{"formula": "ordered Hf0.5Zr0.5Si2", "sg": "Amm2, No. 38", "xc": "MACE-MPA-0 (machine-learned potential)", "incompressibility [GPa]": 145}
{"formula": "Ca2AsBr", "sg": "P-6m2", "xc": "optB88-vdW", "incompressibility [GPa]": 33}
{"formula": "NiO", "sg": "P4/nmm", "xc": "rev-vdW-DF2", "incompressibility [GPa]": 101, "measured": "NiO (rhombohedrally distorted rock salt, Fm-3m): bulk modulus 170.4 GPa (single crystal, single-crystal x-ray diffraction under pressure)"}
{"formula": "open-framework Si (Si24)", "sg": "Cmcm", "xc": "DFT-r2SCAN", "incompressibility [GPa]": 84, "measured": "bulk modulus 91 GPa (powder, synchrotron X-ray diffraction in a diamond anvil cell)"}